First-principles data

* Sn5SiC2 in R3m: r2SCAN meta-GGA density of states within about 0.2 eV of the Fermi level 0.189 states/eV per atom
* Hf2TaN2 in R3m: r2SCAN meta-GGA density of states within about 0.2 eV of the Fermi level 0.356 states/eV per atom, Drude plasma energy (mean over directions) 2.962 eV, Drude plasma energy (in the basal plane) 3.011 eV, Drude plasma energy (along c) 2.862 eV, resistivity times mean free path, ρλ (mean over directions) 21.00 10⁻¹⁶ Ω m², resistivity times mean free path, ρλ (in the basal plane) 20.66 10⁻¹⁶ Ω m²
* Ga$_2$PdS$_4$ in C2/m, in the FeGa$_2$S$_4$ lattice: r2SCAN+rVV10 density of states within about 0.2 eV of the Fermi level 0.568 states/eV per atom
* ZnLaGe$_2$Si in I4mm: r2SCAN-L density of states within about 0.2 eV of the Fermi level 0.340 states/eV per atom
* SnPd$_5$ in C2/m, +3% (010) biaxial strain, out-of-plane dimension fixed: DFT (PBEsol) density of states within about 0.2 eV of the Fermi level 0.784 states/eV per atom, energy relative to the unstrained cell 31.38 meV/atom, mean in-plane stress, positive in tension 9.988 GPa
* GaAu$_2$Mn in Fm$\bar{3}$m, +2.4% strain along [110], no Poisson relaxation: HISS density of states within about 0.2 eV of the Fermi level 0.247 states/eV per atom, spin polarisation near the Fermi level -14.30 %, largest spin moment on one atom 4.599 μB, energy relative to the unstrained cell 3.962 meV/atom, uniaxial stress, positive in tension 3.083 GPa
* Zr$_2$S in P$\bar{3}$m1: DFT (PBEsol) density of states within about 0.2 eV of the Fermi level 0.461 states/eV per atom, mean Fermi velocity 3.278 10⁵ m/s, shear modulus (Hill average) 45.87 GPa, Young's modulus (Hill average) 122.9 GPa, elastic constant C11 191.4 GPa, elastic constant C12 80.38 GPa
* InNi$_4$Sc in F$\bar{4}$3m: WC density of states within about 0.2 eV of the Fermi level 0.740 states/eV per atom
* In$_4$Se$_3$S$_2$ in C2/m: DFT-LDA density of states within about 0.2 eV of the Fermi level 0.256 states/eV per atom
* BaSrPdAg in Amm2: DFT (PBEsol) density of states within about 0.2 eV of the Fermi level 0.523 states/eV per atom, mean Fermi velocity 4.903 10⁵ m/s, shear modulus (Hill average) 16.03 GPa, Young's modulus (Hill average) 41.45 GPa, Poisson's ratio (Hill average) 0.293, longitudinal speed of sound in a polycrystal 2.989 km/s
* ScPtNi2 in P4/mmm, at 10 GPa: MS-B86bl density of states within about 0.2 eV of the Fermi level 0.571 states/eV per atom, mean Fermi velocity 3.082 10⁵ m/s, spin polarisation near the Fermi level -62.60 %, largest spin moment on one atom 0.379 μB
* AlWTi in I4mm: HSE06 hybrid DFT density of states within about 0.2 eV of the Fermi level 0.689 states/eV per atom, mean Fermi velocity 3.594 10⁵ m/s, shear modulus (Hill average) 66.77 GPa, Young's modulus (Hill average) 177.5 GPa, elastic constant C11 225.2 GPa, elastic constant C12 199.0 GPa
* W$_3$Ge$_4$Si$_2$ in C222: SCAN density of states within about 0.2 eV of the Fermi level 0.128 states/eV per atom
* NiPt in P4/mmm, on the lattice of RuPt: v2-sregTM density of states within about 0.2 eV of the Fermi level 1.273 states/eV per atom, mean Fermi velocity 3.469 10⁵ m/s, spin polarisation near the Fermi level -67.05 %, largest spin moment on one atom 0.899 μB [expt.: unstrained Ni0.5Pt0.5 (alloy, Fm-3m): ordered moment 0.28 μB (for Ni, magnetic diffuse neutron scattering)]
* Ru$_2$IrNb$_3$ in P4/mmm: DFT (PBEsol) density of states within about 0.2 eV of the Fermi level 0.878 states/eV per atom, shear modulus (Hill average) 74.78 GPa, Young's modulus (Hill average) 204.4 GPa, elastic constant C11 377.0 GPa, elastic constant C12 149.4 GPa, elastic constant C13 220.1 GPa
* AgInCu in P2$_1$/m, in the CuInSn lattice: HSEsol density of states within about 0.2 eV of the Fermi level 0.298 states/eV per atom
* Ta2AuAl in P4/mmm: HSE06 hybrid DFT density of states within about 0.2 eV of the Fermi level 0.448 states/eV per atom, mean Fermi velocity 4.659 10⁵ m/s, shear modulus (Hill average) 79.95 GPa, Young's modulus (Hill average) 210.0 GPa, elastic constant C11 355.1 GPa, elastic constant C12 82.79 GPa
* InTa$_4$GeN$_2$ in P$\bar{6}$m2, in the V$_4$InGeN$_2$ lattice: MS-B86bl density of states within about 0.2 eV of the Fermi level 0.366 states/eV per atom
* CuIrTi$_4$ in P4/mmm: DFT (PBEsol) density of states within about 0.2 eV of the Fermi level 0.546 states/eV per atom, shear modulus (Hill average) 76.18 GPa, Young's modulus (Hill average) 197.3 GPa, elastic constant C11 272.7 GPa, elastic constant C12 101.6 GPa, elastic constant C13 128.4 GPa
* CSi$_7$ in P$\bar{4}$m2: r2SCAN meta-GGA density of states within about 0.2 eV of the Fermi level 0.025 states/eV per atom
* AuLi2Zn in F-43m: LAK density of states within about 0.2 eV of the Fermi level 0.318 states/eV per atom, mean Fermi velocity 9.598 10⁵ m/s
* TiN in P$\bar{6}$2m, in the TiO lattice: r2SCAN meta-GGA density of states within about 0.2 eV of the Fermi level 0.699 states/eV per atom
* WMo5 in Cmmm: optB88-vdW density of states within about 0.2 eV of the Fermi level 0.620 states/eV per atom
* PdMo$_8$ in I4/mmm, in the Nb$_8$Pd lattice: BLYP density of states within about 0.2 eV of the Fermi level 1.084 states/eV per atom
* Nb$_4$B$_2$SnS in P$\bar{6}$m2: DFT-LDA density of states within about 0.2 eV of the Fermi level 0.395 states/eV per atom
* NiW$_2$Si in P4/mmm: DFT (PBEsol) density of states within about 0.2 eV of the Fermi level 0.639 states/eV per atom, mean Fermi velocity 4.408 10⁵ m/s
* BaCu2Sn in R-3m: HSE06 hybrid DFT density of states within about 0.2 eV of the Fermi level 0.249 states/eV per atom, mean Fermi velocity 7.590 10⁵ m/s
* La3RuZn2 in P4/mmm, -2.4% biaxial strain in the (001) plane: DFT-LDA density of states within about 0.2 eV of the Fermi level 1.029 states/eV per atom
* Al$_2$IrY in Cmcm: LAK density of states within about 0.2 eV of the Fermi level 0.563 states/eV per atom
* rock-salt InP in Fm$\bar{3}$m, +1% (110) biaxial strain, out-of-plane dimension fixed: SCAN density of states within about 0.2 eV of the Fermi level 0.521 states/eV per atom, mean Fermi velocity 7.137 10⁵ m/s
* In$_2$Mg$_2$NaBa in P$\bar{3}$m1: DFT-LDA density of states within about 0.2 eV of the Fermi level 0.668 states/eV per atom
* ordered Zr$_{1.5}$Ti$_{1.5}$Te$_2$ in Amm2, +1% [100] uniaxial strain: HSE06+D3(BJ) (remark: doubtful) density of states within about 0.2 eV of the Fermi level 0.299 states/eV per atom